NiAl7 [Cmmm] / EAM (force field) / Voigt–Reuss–Hill shear modulus: 31.92 GPa / aggregate Young's modulus Y (VRH): 85.44 GPa
L12 Ni3Ge [Pm-3m], at 6 GPa / AM05 (remark: doubtful) / density of states within about 0.2 eV of the Fermi energy: 0.474 states/eV per atom
ordered Hf0.5Zr0.5 [P-6m2], ε_biax = +3% in the (0001) plane, all other strains zero / r2SCAN / density of states within about 0.2 eV of the Fermi energy: 0.767 states/eV per atom / average vF: 3.788 10⁵ m/s
NiAs-type NiTe / LDA / min. optical phonon freq. at Γ (imag. as negative): 107.0 cm^-1
hexagonal Gd2O3 / WC+U / magnetic moment per atom: 2.80 μB/atom
Li2Ca4HgCd [R-3m] / PET-MAD-S 1.6 (machine-learned potential) / elastic stiffness c44: 15.05 GPa
SnWO5 [Cc], at 2 GPa / PBEsol (remark: doubtful) / hole conductivity effective mass (directional harmonic mean): 5.747 m₀
InSc2BN4 [Cm] / PBEsol / hole conductivity effective mass (directional harmonic mean): 1.203 m₀
In3GaTe2Se2 [P3m1], +1% strain applied along the [1-100] axis / r²SCAN+D3(BJ) / unit-cell edge length a: 4.135 Å / lattice parameter c: 34.30 Å / density ρ: 5.444 g/cm³ / mean nearest-neighbour distance: 2.678 Å / d_min(In–first shell): 2.603 Å / d_max from In to its first coordination shell: 2.806 Å
ordered Hf0.75Zr0.25Se2, freestanding sheet, under an in-plane biaxial strain of +0.75% / RPBE+SOC / E_vac − E_CBM: 4.90 eV
α-NiS, biaxial ε∥ = +2.4%, (0001) plane / MACE-MPA-0 (machine-learned potential) / min. optical phonon freq. at Γ (imag. as negative): 36.53 cm^-1
In4Ga2PAs5 [P3m1], at 4.5 GPa / LDA (remark: doubtful: the gap is so narrow that the bands may be crossed or inverted) / computed bandgap: 0.03 eV
1T-SnSe2 [P-3m1], +3% biaxial strain in the (0001) plane, other dimensions held / PBE+D3(BJ) / computed minimum vertical band gap: 0.306 eV [lab value: unstrained SnSe2 (P-3m1): smallest direct gap = 1.62 eV (optical measurement)]
ordered In0.5Ga0.5P [P-4m2], cell parameters taken from InGaAs2 / PBE (remark: doubtful: the gap is so narrow that the bands may be crossed or inverted) / computed bandgap: 0.02 eV [lab value: unstrained In0.5Ga0.5P (phase not stated): band gap = 1.8 eV]
Pt3NiSi4 [Cmc21] / PBEsol / density of states within about 0.4 eV of the Fermi energy: 0.259 states/eV per atom
ZnGeN2 [P21/c] / LDA / mean atomic volume: 11.5 Å3/atom [lab value: ZnGeN2 (Pna21): volume = 11.40 Å³/atom (diffraction)]
CuInO2 [P4mm], at 2 GPa / PBE / unit-cell edge length a: 3.972 Å / lattice parameter c: 3.173 Å / density ρ: 6.979 g/cm³ / mean nearest-neighbour distance: 2.070 Å / d_min(O–first shell): 1.997 Å / relative volume variation: -4.847 %
ordered SnS0.5Se0.5 [Cm] / PET-MAD-S 1.6 (machine-learned potential) (remark: doubtful: it relaxed to a cell whose proportions differ from the given one's by over 8%) / mean atomic volume: 26.8 Å3/atom
wurtzite AlP [P63mc] / PBE / density ρ: 2.307 g/cm³ / mean nearest-neighbour distance: 2.381 Å / unit-cell edge length a: 3.886 Å / lattice parameter c: 6.379 Å / shortest Al–X distance (X any atom): 2.381 Å [lab value: AlP (cubic, F-43m): density = 2.4 g/cm³ (300 K)]
Cd3B2Sn3C2 [P-6m2] / PBE / unit-cell edge length a: 3.860 Å / lattice parameter c: 14.08 Å / density ρ: 6.755 g/cm³ / mean nearest-neighbour distance: 2.332 Å
HfAg5Sn2 [Pmm2], +2% biaxial strain in the (100) plane, other dimensions held / r2SCAN / mean nearest-neighbour distance: 2.938 Å / d_min(Hf–first shell): 2.966 Å / d_max from Hf to its first coordination shell: 3.360 Å
K2LiOs2O6 [R-3], -0.8% strain applied along the [0001] axis / PBE / largest local spin magnetic moment μ_spin: 0.372 μ_B / E_strain: 0.422 meV per atom / applied uniaxial stress (σ > 0 for tension): -0.880 GPa
ScAlSb2 [P4/mmm] / SevenNet-l3i5 (machine-learned potential) / min. optical phonon freq. at Γ (imag. as negative): -55.69 cm^-1
PbSn [I-4m2] / PBE / density ρ: 8.732 g/cm³ / mean nearest-neighbour distance: 3.179 Å / unit-cell edge length a: 6.143 Å / lattice parameter c: 3.285 Å / average nearest-neighbor distance at the 6-coordinate Pb site: 3.215 Å
WAsBr, freestanding sheet, under an in-plane biaxial strain of +0.5% / rev-vdW-DF2 (remark: doubtful) / ionization energy: 5.83 eV
Ta2Ru2PtCo3 [C2/m] / MACE-MPA-0 (machine-learned potential) / mean atomic volume: 13.8 Å3/atom
ZnSn3O4 [P4mm] / rVV10 / mean atomic volume: 18.1 Å3/atom
cubic BaTiO3, at 4 GPa / MACE-MPA-0 (machine-learned potential) / mean atomic volume: 12.8 Å3/atom [lab value: BaTiO3 (Pm-3m) at ambient pressure: volume = 12.87 Å³/atom (diffraction)]
WVSi2 [Pmm2], biaxial ε∥ = +1.2%, (010) plane / PBE / density of states within about 0.2 eV of the Fermi energy: 0.619 states/eV per atom / average vF: 3.432 10⁵ m/s / E_strain: 1.588 meV per atom / mean in-plane normal stress in the tension-positive convention: 1.790 GPa
Hf4CN3 [C2/m], biaxial ε∥ = +1.5%, (001) plane / PBE / density of states within about 0.2 eV of the Fermi energy: 0.275 states/eV per atom / mean in-plane normal stress in the tension-positive convention: 7.840 GPa
Sc2InAlN4 [R-3m], -2% strain applied along the [0001] axis / PBEsol / static relative permittivity: 34.7
LaRu2P2 [I4/mmm], biaxial ε∥ = +2.4%, (110) plane / LAK / computed bandgap: 0.00 eV [lab value: unstrained LaRu2P2 (I4/mmm): band gap = 0 eV (a metal, no gap)]